DFT results

CrVO4-type O4PV, spins ferromagnetic; DFT (PBE); mean atomic volume: 11.1 Å³/atom [expt.: O4PV (Cmcm): volume 10.65 Å³/atom (diffraction)]
S4SnW (space group Pmma), +0.5% uniaxial strain along [010]; r2SCAN+rVV10 (remark: doubtful: it relaxed to a cell whose proportions differ from the given one's by over 8%); mean atomic volume: 21.3 Å³/atom
MgCo6Ge6 (space group P6/mmm); vdW-DF-cx; N(E) within ~0.4 eV of E_F: 0.561 states/eV per atom
Al5As2P3 (space group I-4m2); DFT (r2SCAN); computed band gap: 1.78 eV
Ga4S3Se (space group P3m1), -0.75% biaxial strain in the (0001) plane; PBE+D3; m_h* (harmonic average over directions): 0.357 m₀
PbS3SeW (space group P3m1), at 3 GPa; DFT (LDA); N(E) within ~0.2 eV of E_F: 0.618 states/eV per atom
HfN (space group P63/mmc), started as P63/mmc; r2SCAN+rVV10 (remark: doubtful: it includes the strain energy of another functional's geometry); ΔE_f: -2.04 eV/atom [expt.: HfN (B1, Fm-3m): formation enthalpy -88.2 kcal/mol (298 K)]
hexagonal BaBr2 (space group P-62m); DFT (PBE); mean atomic volume: 34.9 Å³/atom [expt.: BaBr2 (Pnma): volume 33.90 Å³/atom (diffraction)]
H4NF (space group P63mc), +2.25% shear strain between [1-100] and [0001]; DFT (PBE); total energy per atom referenced to zero strain: 0.085 meV atom⁻¹; shear stress: 0.114 GPa
FeGeLa (space group P-62m), on the lattice of ScFeGe; DFT (PBE); N(E) within ~0.2 eV of E_F: 1.136 states/eV per atom; spin polarisation in the vicinity of the Fermi level: -49.08 %; maximum site-projected spin moment: 1.527 μB
sodium bismuth disulfide (NaBiS2) (space group R-3m), +3% uniaxial strain along [11-20]; PET-MAD-S 1.6 (machine-learned potential); total energy per atom referenced to zero strain: 4.739 meV atom⁻¹; uniaxial stress σ (positive in tension): 2.124 GPa
Pd2Cu2InSnBi2 (space group P3m1), +2.25% shear strain between [1-100] and [0001]; DFT (r2SCAN); N(E) within ~0.2 eV of E_F: 0.342 states/eV per atom; total energy per atom referenced to zero strain: 1.526 meV atom⁻¹; shear stress: 1.063 GPa
Al3Ga5Se8 (space group P3m1), +2% biaxial strain in the (0001) plane; HSE06@PBE; computed band gap: 1.47 eV
CdMnS2 (space group R3m); PW91 (remark: not the ground state); magnetization M: 1.25 Bohr magnetons per atom
Co2K7O6Rb (space group C2/m); DFT (r2SCAN); maximum site-projected spin moment: 2.510 μB
N2NbTi (space group P4/mmm); DFT (r2SCAN); N(E) within ~0.2 eV of E_F: 0.466 states/eV per atom; average v_F: 7.660 10⁵ m/s; structural energy difference relative to the P2/m form: 17.31 meV atom⁻¹